First-principles data

formula, space group, system, measured, functional, result
AgAlO2, Pna21, "+1% biaxial strain in the (001) plane, other dimensions held", -, r2SCAN, "median photon energy of the optical transitions 8.288 eV; strain energy per atom 1.675 meV/atom; average in-plane normal stress (+ tensile, − compressive) 2.494 GPa"
orthorhombic LaGaO₃, Imma, -, LaGaO3 (Pnma): volume = 11.74 Å³/atom (diffraction), HSE06, volume per atom 11.7 Å^3/atom